1. HfSi2O6 (C222), at 4 GPa: GGA-PBE unit cell dimension a 5.177 Å, b-axis length 9.757 Å, unit cell dimension c 5.994 Å, theoretical density 3.627 g/cm^3, mean nearest-neighbour (NN) spacing 1.659 Å
2. scandium aluminum nitride ScAlN₂ (R3m): GGA-PBEsol (remark: doubtful: it includes the strain energy of another functional's geometry) formation energy -1.45 eV atom⁻¹
3. WZ InP: SevenNet-l3i5 (machine-learned potential) Voigt–Reuss–Hill shear modulus 35.39 GPa, Young's modulus E in the Hill approximation 88.80 GPa, elastic constant C11 111.9 GPa, elastic constant C12 37.54 GPa, elastic constant C13 33.63 GPa, elastic constant C33 109.3 GPa [measured: InP (F-43m): shear modulus = 33 GPa, Young's modulus = 86 GPa]
4. ZnSiCS (P3m1), on the lattice of CdSiCS: GGA-PBEsol (remark: without LO-TO splitting) maximum zone-center phonon frequency (no LO-TO splitting) 639 cm⁻¹
5. strontium zirconium lead oxide Sr₂ZrPbO₆ (P4/mmm): r²SCAN (remark: doubtful) directionally averaged hole effective mass (harmonic mean) 0.673 m_0
6. cesium copper bromide CsCu₂Br₃ (Cmcm), +1% uniaxial strain along [010], other dimensions held: GLLB-SC directionally averaged hole effective mass (harmonic mean) 1.694 m_0
7. barium strontium titanium oxide BaSr₂Ti₃O₉ (P4/mmm): GGA-PBE atomic volume 12.6 A^3/atom
8. A-site-ordered perovskite Co₂LaBaO₆: GGA-PBE (remark: doubtful) magnetization M 0.44 μB per atom [measured: saturation moment per atom = 0.3 μB (5 K, SQUID magnetometry)]
9. MgS (P63mc), -0.75% biaxial strain in the (11-20) plane: PET-MAD-S 1.6+D3(BJ) (machine-learned potential) atomic volume 22.2 A^3/atom [measured: unstrained MgS (Fm-3m): volume = 17.61 Å³/atom (diffraction)]
10. CuIn₂ intermetallic (P3̄m1), at 4 GPa: PBE+D3(BJ) computed E_gap 0.00 eV
11. RbCeOSe (Pmm2): PBE+D3(BJ) magnetization M 0.25 μB per atom
12. hafnium cobalt nickel silicide Hf₃Co₄Ni₂Si₆ (F222), +1% biaxial strain in the (001) plane, other dimensions held: GGA-PBEsol mean nearest-neighbour (NN) spacing 2.365 Å, min. Si–1NN distance 2.236 Å, d_max from Si to its first coordination shell 2.336 Å
13. TiMo2 (I4/mmm): PET-OMAD-S (machine-learned potential) frequency of the lowest Γ-point optical mode (negative values denote imaginary frequencies) 213.4 cm⁻¹
14. SrSbSe₂F (P4/nmm), +1.2% biaxial strain in the (001) plane: revPBE+D3(BJ) elastic strain energy 2.332 meV/atom, ⟨σ_∥⟩ (tension positive) 1.312 GPa
15. AlGa₂SbAs₂ (Imm2): PET-OMat-S (machine-learned potential) Θ_D (elastic) 298.6 K
16. LuAuSn (F-43m): GGA-PBEsol atomic volume 23.5 A^3/atom [measured: volume = 23.58 Å³/atom (diffraction)]
17. zirconium tungsten carbide ZrWC₂ (Pmm2), -3% uniaxial strain along [001], other dimensions held: SCAN density of states within about 0.2 eV of the Fermi energy 0.654 states/eV per atom, mean Fermi velocity ⟨v_F⟩ 3.232 10⁵ m/s
18. InAl₂ intermetallic (I4/mmm), at 4 GPa: GGA-PBEsol frequency of the lowest Γ-point optical mode (negative values denote imaginary frequencies) 70.34 cm⁻¹
19. zinc indium tin oxide ZnIn₂SnO₆ (R3̄): SevenNet-l3i5 (machine-learned potential) frequency of the lowest Γ-point optical mode (negative values denote imaginary frequencies) 99.24 cm⁻¹
20. SnSiC₂ (P4̄m2), +1% biaxial strain in the (100) plane: GGA-PBEsol unit cell dimension c 4.765 Å, theoretical density 5.418 g/cm^3, mean nearest-neighbour (NN) spacing 1.990 Å, min. Si–1NN distance 1.931 Å, d_max from Si to its first coordination shell 1.945 Å, ε_zz (z normal to the (100) plane) -0.388 %
21. magnesium zinc oxide Mg₃ZnO₄ (P4/mmm): DFT-LDA computed minimum direct band gap 3.809 eV
22. hexagonal-diamond Ge (P63/mmc), +1.2% biaxial strain in the (10-10) plane: GGA-PBEsol (remark: without LO-TO splitting) maximum zone-center phonon frequency (no LO-TO splitting) 283 cm⁻¹ [measured: unstrained Ge (4-layer polytype, P63/mmc): highest zone-centre phonon = 299 cm⁻¹ (powder, Raman)]
23. magnesium zinc oxide MgZnO₂ (P4/mmm): GGA-PBE unit cell dimension a 3.040 Å, unit cell dimension c 4.290 Å, theoretical density 5.096 g/cm^3, mean nearest-neighbour (NN) spacing 2.145 Å, min. Zn–1NN distance 2.145 Å, d_max from Zn to its first coordination shell 2.150 Å
24. indium gallium telluride InGa₃Te₄ (P3m1), +1% uniaxial strain along [1-100]: PBE+D3(BJ) (remark: doubtful) unit cell dimension c 33.44 Å
25. hafnium titanium selenide Hf₂TiSe₆, sheet, +1% uniaxial strain along a shortest lattice vector: r²SCAN in-plane transverse strain -0.194 %
26. Fe₂CoNi intermetallic (Pmm2): GGA-PBEsol d_max from Ni to its first coordination shell 2.502 Å
27. tantalum niobium carbide TaNbC (P3̄m1), +0.75% biaxial strain in the (11-20) plane: PET-OMat-S (machine-learned potential) (remark: without LO-TO splitting) maximum zone-center phonon frequency (no LO-TO splitting) 629 cm⁻¹
28. SnSb₂Te₄ (I4̄m2), -2% uniaxial strain along [001]: PET-OMAD-S (machine-learned potential) atomic volume 31.7 A^3/atom [measured: unstrained SnSb2Te4 (R-3m): volume = 31.94 Å³/atom (diffraction)]
29. EuGe2-type BaSi₂, at 4 GPa: r²SCAN density of states within about 0.2 eV of the Fermi energy 0.357 states/eV per atom, mean Fermi velocity ⟨v_F⟩ 6.152 10⁵ m/s
30. manganese bismuth selenide MnBi₂Se₄ (R3̄m): rev-vdW-DF2 maximum atom-resolved spin moment 4.239 μ_B [measured: MnBi2Se4 (C2/m): ordered moment = 3.45 μB (single crystal, for Mn, 4.2 K, single-crystal neutron diffraction)]
31. magnesium mercury selenide MgHgSe₂ (R3m), -0.8% biaxial strain in the (0001) plane: GGA-PBE ε_zz (z normal to the (0001) plane) 0.675 %
32. In3GaSe3S, sheet, +0.75% biaxial strain in its plane: GGA-PBEsol frequency of the lowest Γ-point optical mode (negative values denote imaginary frequencies) 41.42 cm⁻¹